Simulation summary

- B2NP in R3m, rhombohedral: GGA-PBE (remark: without LO-TO splitting) maximum zone-center phonon frequency (no LO-TO splitting) 971 1/cm
- InGaNSb in R3m: optB88-vdW calculated bandgap energy 0.00 eV
- intermetallic Co3Pt2Cu3 in P4mm, tetragonal, biaxial ε∥ = -1%, (001) plane: r²SCAN magnetic moment per atom 0.81 μ_B/atom
- wurtzite InAs in P63mc, +1% biaxial strain in the (0001) plane: r²SCAN mean atomic volume 28.9 A^3/atom; vs lab value: unstrained InAs (F-43m): volume 27.79 Å³/atom (diffraction)
- HfRhSi in P-62m: r²SCAN heat of formation -1.10 eV/atom
- Ti2N2O in Cmc21: GGA-PBE lattice parameter a 10.09 Å, b lattice parameter 6.051 Å, unit-cell parameter c 5.463 Å, density 2.784 g/cm³, mean nearest-neighbour distance 1.857 Å, shortest N–neighbor distance in the first coordination shell 1.907 Å
- InGaAl2O6 (indium gallium aluminum oxide) in R3, rhombohedral: GGA-PBE conduction-band effective mass 0.29 m0
- CeNi4Si in Cmmm, -0.75% biaxial strain in the (001) plane: SevenNet-l3i5 (machine-learned potential) ΔE vs. the undeformed cell 1.143 meV/atom, ⟨σ∥⟩ (tension positive) -1.785 GPa
- B2 YZn in Pm-3m: GGA-PBE density of electronic states g(E) within roughly 0.2 eV on either side of the Fermi level 1.133 states/eV per atom, Fermi-surface average of vF 3.030 10⁵ m/s, Voigt–Reuss–Hill shear modulus 32.19 GPa, aggregate Young's modulus Y (VRH) 81.79 GPa, C11 88.46 GPa, C12 44.90 GPa; vs lab value: C11 94 GPa, C12 46.5 GPa (single crystal, single-crystal measurement)
- Lu2Ni12P7 (lutetium nickel phosphide) in P-6, hexagonal, biaxial ε∥ = +1.5%, (0001) plane: optB88-vdW density of electronic states g(E) within roughly 0.4 eV on either side of the Fermi level 0.530 states/eV per atom
- rock-salt TiN in Fm-3m: PW91 DOS(EF) 0.428 states/eV per atom
- GeN4Si2 in Pm, monoclinic, ε = +1.5% along [100], all other strain components zero: PET-OMAD-S (machine-learned potential) ΔE vs. the undeformed cell 2.714 meV/atom, uniaxial stress (tension positive) 5.158 GPa